At the PBE+D3(BJ) level, ordered ZrS0.5Se0.5Te in P3m1 shows an a-axis length of 3.736 Å, a c-axis length of 12.98 Å, a D_calc of 5.806 g/cm^3, a mean distance to the closest neighbouring atom of 2.720 Å, a minimum first-shell distance around S of 2.552 Å and a maximum distance from S to its first-shell neighbors of 2.552 Å.
At the PBEsol level, Ta2NbN3 in Cm (-2% biaxial strain in the (001) plane) shows a maximum distance from Ta to its first-shell neighbors of 2.241 Å and a strain perpendicular to the (001) plane of 1.205 %.
According to rSCAN, HfWN2 in P-6m2 has an enthalpy of formation of -0.98 eV per atom.
According to PBE, a sheet of MoReSe4 has a work function Φ of 4.32 eV.
Measurements on ZrSiO4 (I41/amd) find a volume of 10.95 Å³/atom (diffraction). At the PET-MAD-S 1.6 (machine-learned potential) level, ZrSiO4 in Cmmm shows an average volume per atom of 10.3 Å3/atom.
At the r²SCAN level, HfCo5NiGe6 in Cmm2 (remark: doubtful: the run may have ended in a false, metastable or unconverged electronic or spin state) shows a magnetization M of 0.32 Bohr magnetons per atom.
According to LDA, wurtzite BN (-1.2% uniaxial strain along [1-100]) has a directionally averaged hole effective mass (harmonic mean) of 0.695 m_0, an elastic strain energy of 2.512 meV/atom and an applied uniaxial stress (σ > 0 for tension) of -11.70 GPa.
At the rev-vdW-DF2 level, TiNbAlC in P-6m2 (+1.6% biaxial strain in the (0001) plane) shows a DOS within ~0.2 eV of E_F of 0.365 states/eV per atom, an elastic strain energy of 7.594 meV/atom and a mean in-plane stress σ_∥ (positive = tensile) of 5.018 GPa.
At the PBEsol level, GaAl2P3 in P3m1 shows an average volume per atom of 20.3 Å3/atom.
At the PBE+D3(BJ) level, AlB3N4 in Imm2 (remark: doubtful) shows a directionally averaged hole effective mass (harmonic mean) of 1.131 m_0.
According to HSE06, SiSn in P3m1 has a theoretical smallest valence-to-conduction band gap at the same k-point of 1.002 eV.
According to SevenNet-l3i5+D3(BJ) (machine-learned potential), RbNaHI in P4mm has a lowest ω_opt(Γ) (< 0 if imaginary) of 31.59 cm⁻¹.
At the PBEsol level, PtCu4 in Immm (+0.8% biaxial strain in the (001) plane) shows an average volume per atom of 12.3 Å3/atom.
At the PBEsol level, Pd3Ag3Sn2 in Pmm2 (remark: doubtful: it includes the strain energy of another functional's geometry) shows an enthalpy of formation of -0.17 eV per atom.
According to PBEsol, SnZn3O4 in Imm2 has a directionally averaged hole effective mass (harmonic mean) of 0.795 m_0.
At the r²SCAN level, ordered AlSb0.8As0.2 in I-4 shows a directionally averaged hole effective mass (harmonic mean) of 0.216 m_0, an isotropic shear modulus μ (Hill approximation) of 34.60 GPa, a Young's modulus (Voigt–Reuss–Hill average) of 86.85 GPa, a C11 of 98.42 GPa and a C12 of 35.79 GPa.
At the r²SCAN level, GeFe4O7 in P3 shows a magnetization M of 0.08 Bohr magnetons per atom.
At the PBE level, a sheet of WSSe (+2.4% biaxial strain in its plane) shows a lowest ω_opt(Γ) (< 0 if imaginary) of 193.6 cm⁻¹.
At the PET-OMAD-S (machine-learned potential) level, In2AlN2Sb in P3m1 (remark: doubtful: the cell is unstable against strain in DFT) shows a C11 of 141.6 GPa, a C12 of 73.99 GPa, a C13 of 29.02 GPa, a C33 of 105.8 GPa and a C44 of -28.17 GPa.
According to LDA, CsSnI2Br in P4/mmm (+1.6% biaxial strain in the (001) plane) has an a-axis length of 6.169 Å, a c-axis length of 5.618 Å, a D_calc of 4.546 g/cm^3, a mean distance to the closest neighbouring atom of 3.192 Å, a minimum first-shell distance around Br of 2.809 Å and a maximum distance from Br to its first-shell neighbors of 2.809 Å.
According to PBE+D3(BJ), Be3MgO4 in I-42m (remark: doubtful) has a directionally averaged hole effective mass (harmonic mean) of 1.103 m_0.
According to LDA, CdZn4S5 in R3m has a directionally averaged hole effective mass (harmonic mean) of 0.465 m_0.
According to PBEsol, LuIn3 in Pm-3m (remark: without LO-TO splitting) has a highest optical phonon frequency at Γ of 144 cm⁻¹.
According to PBE, BeSc2P2S in P-6m2 (at 1.5 GPa) has a directionally averaged hole effective mass (harmonic mean) of 0.386 m_0.
According to PBEsol, AuInTeSe in R3m (on the lattice of AuBiTeSe) has a DOS within ~0.2 eV of E_F of 0.620 states/eV per atom and a Fermi-surface average of v_F of 6.304 10⁵ m/s.
According to PBE, Ta3Nb4Ru7 in P4mm (+0.75% biaxial strain in the (001) plane) has an average volume per atom of 16.1 Å3/atom.
At the PBE level, NaLiO in P63/mmc shows an enthalpy of formation of -1.48 eV per atom.
At the PBEsol level, K2PdBr4 in P4/mmm (remark: doubtful) shows an ε(0) of 5.7.
According to PBEsol, Ba3O2S in I4/mmm has a theoretical smallest valence-to-conduction band gap at the same k-point of 1.739 eV.
At the PBEsol level, HfTiN2 in P-6m2 (-3% biaxial strain in the (11-20) plane, other dimensions held) shows a DOS within ~0.2 eV of E_F of 0.228 states/eV per atom, an elastic strain energy of 45.34 meV/atom and a mean in-plane stress σ_∥ (positive = tensile) of -24.64 GPa.
At the PBEsol level, CdPbAs2 in Aem2 shows a DOS within ~0.4 eV of E_F of 0.180 states/eV per atom.
According to r²SCAN, Ba2VCrO5 in Cc has a maximum local spin moment of 2.680 μ_B.